First-principles data

MACE-MPA-0 (machine-learned potential) run on CoCu3Ni2 (space group Pmmm), -2% [010] uniaxial strain finished: mean atomic volume = 11 A^3/atom
LDA run on ordered Ge1.5Si1.5N4 (space group Pm), shear strain of +1.5% between the [100] and [010] directions finished: electron effective mass m* = 0.39 m_e
PET-OMAD-S+D3(BJ) (machine-learned potential) run on GeN4Si2 (space group P21/m), -1% [010] uniaxial strain finished: minimum optical phonon frequency ω_min at the Γ point (imaginary modes negative) = 129.3 1/cm
WC run on FeMnNb2 (space group P4/mmm) (remark: doubtful) finished: mean Fermi velocity ⟨v_F⟩ = 3.162 10⁵ m/s
r2SCAN run on AuCrO2 (space group C2/m) finished: G_H = 58.68 GPa, Young's modulus E in the Hill approximation = 158.8 GPa, maximum spin magnetic moment on a single atom = 2.415 μ_B, ν_VRH = 0.353, polycrystalline longitudinal sound velocity = 5.148 km/s, transverse sound velocity v_t of the polycrystalline aggregate = 2.452 km/s
rVV10 run on GaN (space group P-6m2) finished: mean atomic volume = 14 A^3/atom; vs lab value: GaN (P63mc): volume 11.52 Å³/atom (diffraction)
PBEsol run on BrISr, 2D sheet (remark: doubtful) finished: EA = 2.6 eV
Stillinger-Weber (force field) run on Cd4SSe2Te (space group Pmm2), uniaxial ε_[100] = +3%, ε_⊥ = 0 finished: strain energy = 6.828 meV per atom, uniaxial tensile stress (negative in compression) = 2.560 GPa